Simulation summary

Q: What does PBEsol give for CaFeSi2O6 in C2/c (spins ferromagnetic)?
A: The cell volume per atom is 11 Å^3/atom.
Experimentally, CaFeSi2O6 (C2/c) has a volume of 11.27 Å³/atom (diffraction).

Task: estimate the r2SCAN result for CrOs3 in Pmmn.
Answer: cell volume per atom 13 Å^3/atom

Task: estimate the MACE-MPA-0 (machine-learned potential) result for Sr$_{2}$IrGa$_{2}$ in C2/m, #12.
Answer: cell volume per atom 26 Å^3/atom

Q: What does PBEsol give for Ba$_{2}$CdUO$_{6}$ in Fm$\bar{3}$m, #225?
A: The cell volume per atom is 16 Å^3/atom.

Task: estimate the MACE-MPA-0 (machine-learned potential) result for trirutile Ta$_{2}$VO$_{6}$ (+2% biaxial strain in the (001) plane) (remark: not the ground state).
Answer: cell volume per atom 12 Å^3/atom
Experiment gives unstrained Ta2VO6 (P42/mnm) a volume of 11.05 Å³/atom (diffraction).

Q: What does HSE06 give for VPd7 in Fm-3m?
A: The cell volume per atom is 15 Å^3/atom.

Q: What does PBEsol give for Tl$_{4}$Sb$_{3}$PS$_{4}$ in Cm, #8?
A: The cell volume per atom is 27 Å^3/atom.

Q: What does HSE06 give for Mg$_{5}$TeSe$_{4}$ in Immm, #71 (+2% biaxial strain in the (100) plane)?
A: The cell volume per atom is 22 Å^3/atom.

Q: What does HSEsol+SOC give for RuCoAg2Al6 in P3m1 (-3.6% biaxial strain in the (10-10) plane)?
A: The cell volume per atom is 15 Å^3/atom.

Q: What does PET-MAD-S 1.6 (machine-learned potential) give for Cd$_{5}$HgS$_{3}$Te$_{3}$ in Cm, #8 (+0.8% biaxial strain in the (001) plane)?
A: The cell volume per atom is 30 Å^3/atom.

Q: What does PET-OMAD-S (machine-learned potential) give for YScTl$_{2}$S$_{4}$ in P2/m, #10?
A: The cell volume per atom is 24 Å^3/atom.

Task: estimate the r2SCAN result for Na$_{2}$MnF$_{6}$ in P$\bar{3}$1m, #162 (spins alternating (0001) planes).
Answer: cell volume per atom 12 Å^3/atom